DFT results

[OFR2] OTe3Zn4 [P-43m]: computed bandgap energy = 0.00 eV
[BLYP] Li2MnSnSe4 [I-4], -1.5% biaxial strain in the (001) plane: computed bandgap energy = 1.21 eV; vs experiment: unstrained Li2MnSnSe4 (orthorhombic): band gap = 2.03 eV
[GW (G0W0@r2SCAN)] S2Zr [R-3m], (0001)-plane biaxial strain: +0.5%: computed bandgap energy = 1.93 eV; vs experiment: unstrained S2Zr (1T octahedral layered, P-3m1): band gap = 1.68 eV
[r2SCAN] tetragonal O2Zr, (100)-plane biaxial strain: +2%: computed bandgap energy = 4.56 eV; vs experiment: unstrained O2Zr (tetragonal, P42/nmc): band gap = 5.8 eV
[TASK] BaSrSn2N4 [I-4], +1% uniaxial strain along [110]: computed bandgap energy = 2.39 eV
[HSE06] Hf2S3Te3W [P3m1]: computed bandgap energy = 0.00 eV
[r2SCAN] CHf2N3Nb2 [Pmmm], at the lattice parameters of Hf2Zr2CN3: computed bandgap energy = 0.00 eV
[HSE06] C2V3 [R-3c]: computed bandgap energy = 0.00 eV
[HISS+SOC] Zr2CO [R-3m], +0.5% uniaxial strain along [0001]: computed bandgap energy = 0.00 eV
[r2SCAN] Cu2GeHgSSe3 [Cm], P = 2 GPa (remark: doubtful: the gap is so narrow that the bands may be crossed or inverted): computed bandgap energy = 0.07 eV
[PBEsol] AgAu2In [C2/m]: computed bandgap energy = 0.00 eV
[HSE06] Ga2Ni2Si [P-3m1]: computed bandgap energy = 0.00 eV